Computed values

With SCAN, we obtain for rock salt lead monoselenide [Fm-3m, #225] a calculated direct band gap of 0.567 eV. As measured, PbSe (Fm-3m) has a smallest direct gap of 0.29 eV (rocksalt, 300 K, direct).
With PBE+D3(BJ), we obtain for a Cl_S center (site 3 of 3) in In2Ga2S3Se [P3m1, #156] (1 out of 12) (remark: doubtful) a total spin magnetic moment of the cell of 0.356 μB and a max. atomic spin moment ms of 0.011 μB.
With TPSS, we obtain for B3 aluminium antimonide a volume per atom of 29.9 Å3/atom. When AlSb (F-43m) is measured, the volume is 28.86 Å³/atom (diffraction).
Calculations on FeCo4Pd [Cm] with GGA-PBEsol yield a magnetic moment of 1.58 μ_B/atom.
With r²SCAN, we obtain for the (010) surface of Na6ZnSn2 [C2/m] (5.4 Å film) a calculated band gap of 0.00 eV.
Calculations on InGaAl8As10 [P1, #1] with GGA-PBE yield a calculated largest gap near EF of 1.196 eV and a calculated highest occupied to lowest unoccupied eigenvalue gap of 1.196 eV.
Calculations on MnCoAlIn [Imma, #74] with r²SCAN yield a magnetic moment of 1.11 μ_B/atom.
Calculations on TiCrB4 [P6/mmm, #191] with GGA-PBEsol yield a D(E) averaged from about 0.4 eV below to about 0.4 eV above EF of 0.507 states/eV per atom, a spin polarisation near the Fermi level of 32.68 % and a max. atomic spin moment ms of 0.914 μB.
Calculations on a neutral Mo vacancy (site 1 of 2) in NbWMo2S8 [P3m1] (36-atom cell) with DFT-LDA yield a D(E) averaged from about 0.4 eV below to about 0.4 eV above EF of 0.415 states/eV per atom.
Calculations on In5PAs4 [Cm] with PET-OMat-S+D3(BJ) (machine-learned potential) yield an isotropic shear modulus μ (Hill approximation) of 26.50 GPa, a Young's modulus (Voigt–Reuss–Hill average) of 68.59 GPa, a Voigt-Reuss-Hill Poisson ratio ν_VRH of 0.294 and an empirically predicted hardness HV of 4.001 GPa.
Calculations on a neutral S vacancy (site 2 of 3) in TiSnS3Se [P3m1] (24-atom cell, from the pure elements) with rev-vdW-DF2 (remark: doubtful: it includes the strain energy of another functional's geometry) yield a defect formation energy of 1.41 eV.
With DFT-LDA, we obtain for tetragonal sodium metaniobate [P4/mbm, #127] a volume per atom of 11.6 Å3/atom. Experiment gives NaNbO3 (Pbcm) a volume of 11.88 Å³/atom (diffraction).
Calculations on a N_O center (site 2 of 4) in ordered Cd0.25Zn0.75O [P3m1, #156] (1 out of 16) with GGA-PBEsol yield a lattice parameter a of 3.288 Å, a cell length c of 10.96 Å, an avg. dopant–NN distance (4 neighbors) of 1.945 Å and a relative variation of the volume per atom of -0.223 %.
Calculations on the (100) surface of Mg3SSe2 [I-4m2, #119] (6.2-Å-thick slab) with GGA-PBEsol yield a surface energy of 0.57 J m-2.
With r²SCAN, we obtain for a Ge_Si center (next to 2 Pd, 5 Si, 2 Ti and 3 Zr) in Zr2TiPdSi4 [Pm, #6] (x_Ge = 6.25%) a D(E) averaged from about 0.4 eV below to about 0.4 eV above EF of 0.412 states/eV per atom.
Calculations on the (100) surface of Ti2Co4AgAl [Cmmm, #65] (15.1-Å-thick slab) with GGA-PBEsol yield a surface energy of 2.50 J m-2.
Calculations on Ge2SbAsTe5 [P3m1, #156] with rev-vdW-DF2 yield a lattice parameter a of 4.208 Å and a cell length c of 16.90 Å.
With HSE06@PBE, we obtain for ordered GaP0.25As0.75 [P3m1, #156] a calculated largest gap near EF of 1.176 eV and a calculated highest occupied to lowest unoccupied eigenvalue gap of 1.176 eV. Experiment gives GaP0.25As0.75 (alloy, F-43m) a band gap of 1.72 eV (film, photoluminescence).
Calculations on magnesium monoxide [Pm-3n, #223] with MACE-MPA-0+D3(BJ) (machine-learned potential) yield a volume per atom of 14.6 Å3/atom. In experiments on MgO (Fm-3m), the volume is 9.28 Å³/atom (77 K, diffraction).
With MACE-MPA-0 (machine-learned potential), we obtain for a two-dimensional (2D) nanosheet of InGaSeTe [P3m1, #156] (layer count 1) (remark: doubtful: it includes the strain energy of another functional's geometry) a heat of formation of -0.47 eV/atom.
With TPSS, we obtain for the (100) surface of ordered Ge0.5Si0.5O2 [Cmmm, #65] (6.1-Å-thick slab) a calculated direct band gap of 3.596 eV.
Calculations on ordered Zr0.5Ti0.5Si2 [Pmmn, #59] with DFT-LDA yield a D(E) averaged from about 0.4 eV below to about 0.4 eV above EF of 0.263 states/eV per atom.
With PBE+D3(BJ), we obtain for Si2CGe [R3m, #160] a lattice parameter a of 3.498 Å and a cell length c of 35.26 Å.
With r²SCAN, we obtain for a neutral P vacancy (site 1 of 3) in In6NP5 [P2] (24-atom cell, from the pure elements) (remark: doubtful: it includes the strain energy of another functional's geometry) a defect formation energy of 2.70 eV.